First-principles data

Formula, Space group, System, Functional, Remark, Result, observed
CsSrP, P4/nmm, -, an optimally tuned hybrid (PBE-based), -, tuned fraction of short-range exact exchange 24.7 %; spread of the Wannier function used for tuning 4.36 Å², -
rhombohedral La2O, R-3m, -, DFT (r2SCAN), -, second-largest principal plasma energy ħω_p as a fraction of the largest 1; fraction of incident solar radiation absorbed by a flat surface 42 %; luminous transmittance in daylight (10 nm film) 44 %; quasi-static Q_LSPR (−ε1/ε2) at 633 nm 0.68; reflectance (633 nm) 60 %; absolute reflectance anisotropy between polarizations at 633 nm 4 points, -
monoclinic K1.5Na0.5CrO4, -, -, DFT (r2SCAN), -, magnetic moment per atom 0.00 μ_B/atom, -
tetragonal Y4Ga2O, I4/mmm, temperature: 300, Boltzmann equation in r2SCAN, -, "mean phonon Γ/ω (r2SCAN, 300 K) 23.2 %", -
zinc-blende BN, -, -, "r2SCAN, of the electrons alone, at long wavelengths", -, birefringence 0.000; index of refraction 2.111, "refractive index 2.117 (zincblende, visible range); BN (hexagonal layered (hBN), P63/mmc): size of the birefringence 0.9 (single crystal, at 250 nm, optically negative, imaging spectroscopic ellipsometry)"
rhombohedral Bi3O3Se, R-3, -, DFT (r2SCAN), -, formation enthalpy -0.92 eV per atom, -
monoclinic Li2Ga7, Cm, -, DFT (r2SCAN), -, modulus of elasticity in shear 45 GPa; Young's modulus E 106 GPa, -
ZrNb2C2, Immm, -, DFT (r2SCAN), -, cell volume per atom 14.2 Å³ per atom, -
YAu2Zn3, P6/mmm, (11-22) surface, DFT (r2SCAN), -, workfunction 3.83 eV, -
Li2Si2O5, Ccc2, -, DD-RSH-CAM, -, calculated VBM–CBM gap 10.06 eV, -
TbCu4Al8, I4/mmm, -, DFT (r2SCAN), -, "r2SCAN resistivity of a square wire of width 8 nm at room temperature, including any spin-orbit correction 32.5 uOhm cm; r2SCAN Drude scattering time τ of electrons at room temperature, including any SOC correction 17.5 fs; phonon contribution to the resistivity at 77 K from Ziman's formula with the r2SCAN functional and any spin-orbit coupling (SOC) correction 1.68 uOhm cm; plasma frequency (r2SCAN, with any SOC correction) 4.55 eV; phonon-limited TCR at room temperature (r2SCAN, including any SOC correction) 0.386 % per K; r2SCAN electrical resistivity anisotropy ratio (max/min, including any SOC correction) 1.10", -
orthorhombic Sc3AuO(130), Imma, -, r2SCAN+rVV10, -, workfunction 3.20 eV, -
R-phase BiFeO3, -, temperature: 300, Boltzmann equation in the hybrid HSE06, -, "mean relative phonon linewidth at room temperature (BTE, HSE06) 4.97 %; off-diagonal share of the lattice thermal conductivity at room temperature in an HSE06 BTE calculation 16.44 %", -
Ba2Cu6P3, P-62m, -, r2SCAN+rVV10, -, cell volume per atom 19.6 Å³ per atom, -
Sc2TeSe2, Immm, -, hybrid DFT (HSE06), -, calculated direct gap Eg^dir 2.11 eV; mass per unit volume 4.62 g/cm3; formation energy ΔEcp relative to the most competing phases 34 meV/atom, -
argyrodite Cu8SiS6(110), -, -, DFT (r2SCAN), -, surface energy σ 0.32 J m-2, -
cubic SnS2, Fd-3m, -, QSGW with the vertex, -, fundamental gap from vertex-corrected quasiparticle self-consistent GW 2.40 eV; vertex-corrected QSGW direct band gap 2.58 eV, "SnS2 (CdI2 type (C6), P-3m1): smallest direct gap 2.88 eV (direct transition, optical absorption); SnS2 (P-3m1): band gap 2.34 eV (indirect absorption edge at 5-300 K)"
monoclinic Ge2TeSe2, Cc, -, "HSE06, on the structure from r2SCAN+rVV10, of the electrons alone, at long wavelengths", -, HSE06-calculated refractive-index anisotropy Δn 0.529; refractive index n (HSE06) 2.556, -
monoclinic Nb2Se3, P21/m, -, DFT (r2SCAN), -, modulus of elasticity in shear 44 GPa; Young's modulus E 109 GPa, -
Au4(SO4)Te, P213, (201) surface, DFT (r2SCAN), perhaps lowered by a distortion, surface energy σ 0.21 J m-2, -
orthorhombic Ta4Ga2C, Pbam, -, DFT (r2SCAN), -, magnetic moment per atom 0.00 μ_B/atom, -
delafossite LuAgO2, R-3m, -, r2SCAN+rVV10, -, compression modulus 127 GPa, -
tetragonal ordered MgTe0.2Se0.8, I-4m2, -, r2SCAN+rVV10, -, "lattice thermal conductivity κa at room temperature from r2SCAN BTE calculations 13.49 W/m·K; component of the lattice thermal conductivity tensor along b at room temperature (DFT-r2SCAN, BTE) 13.49 W/m·K; r2SCAN BTE lattice thermal conductivity along c at room temperature 7.44 W/m·K; phonon mean-free-path at a normalised accumulated thermal conductivity of 0.5 at room temperature (Peierls–Boltzmann equation, r²SCAN) 60.4 nm; directionally averaged lattice thermal conductivity κl at room temperature for a monoisotopic composition (Peierls–Boltzmann equation, r2SCAN) 12.27 W/m·K; Γ_4ph/Γ_total of heat-carrying phonons (r2SCAN+vdW, 300 K) 17.1 %", -
tetragonal ordered CuIn0.5Al0.5Te2, I-4, -, hybrid DFT (HSE06), -, calculated direct gap Eg^dir 1.56 eV; mass per unit volume 5.56 g/cm3; formation energy ΔEcp relative to the most competing phases 3 meV/atom, -
triclinic Co3Cr4(PO4)6, P-1, -, r2SCAN+DMFT at 600 K with no U on the anions, -, "threshold energy hν for an absorption coefficient of 5 per μm (insulator, DMFT) 3.7 eV; fraction of incident solar energy absorbed by the 200 nm insulating layer in DMFT 3 %; α(633 nm) from DMFT 0.0 per μm; DMFT-calculated reflectivity R at λ = 633 nm 9 %; paramagnetic band gap in the DMFT optical calculation 2.7 eV", -
cubic Ti3Al2O, P4132, temperature: 300, Boltzmann equation in PBEsol, -, "mean frequency-normalised phonon broadening at room temperature from Boltzmann transport with the PBEsol functional 0.40 %; coherence fraction κC/κL at room temperature (PBEsol, BTE) 2.00 %", -
tetragonal PrCu2Sn2, P4/nmm, -, "r2SCAN, for the best-conducting or the mean polarisation", above a zero of ε1 at 1.56 eV that is too damped to count, lowest plasmon energy (best-conducting or mean polarization) 13.30 eV, -
hexagonal LuRu6P4, P-6m2, -, DFT (r2SCAN), -, cell volume per atom 13.8 Å³ per atom, -
rhombohedral ZrSiO3, R-3, temperature: 300, DFT (PBEsol), -, "maximum directional κ_lat at room temperature from the phonon BTE with PBEsol force constants 7.24 W/m·K; PBEsol-BTE mean phonon thermal conductivity at room temperature neglecting phonon-isotope scattering 7.27 W/m·K; relative contribution of four-phonon processes to the scattering of heat-carrying modes at room temperature, from the Boltzmann transport equation with the PBEsol functional 4.4 %; phonon mean free path at 50% cumulative lattice thermal conductivity at room temperature (BTE, PBEsol) 40.1 nm; lattice thermal conductivity along the a axis at room temperature from the Boltzmann transport equation with the PBEsol functional 7.24 W/m·K; κL along b at room temperature (BTE, PBEsol) 7.24 W/m·K", -
orthorhombic Y3ThAs4, Cmmm, -, "the Boltzmann equation for a metal (r2SCAN, scaled by Ziman's formula, with PBEsol's spin-orbit correction)", -, phonon contribution to the resistivity at 77 K from Ziman's formula with the r2SCAN functional and any spin-orbit coupling (SOC) correction 2.56 uOhm cm, -
monoclinic Zn2Al2S5, C2, -, hybrid DFT (HSE06), -, calculated VBM–CBM gap 4.05 eV, -
Ba3Zr2O7, I4/mmm, -, DFT (r2SCAN), -, "lattice thermal conductivity κa at room temperature from r2SCAN BTE calculations 3.71 W/m·K; component of the lattice thermal conductivity tensor along b at room temperature (DFT-r2SCAN, BTE) 3.71 W/m·K; r2SCAN BTE lattice thermal conductivity along c at room temperature 1.97 W/m·K; phonon mean-free-path at a normalised accumulated thermal conductivity of 0.5 at room temperature (Peierls–Boltzmann equation, r²SCAN) 3.9 nm; directionally averaged lattice thermal conductivity κl at room temperature for a monoisotopic composition (Peierls–Boltzmann equation, r2SCAN) 3.14 W/m·K; relative weight of four-phonon processes in the scattering of heat-conducting phonons at room temperature (r2SCAN Boltzmann transport) 20.7 %", -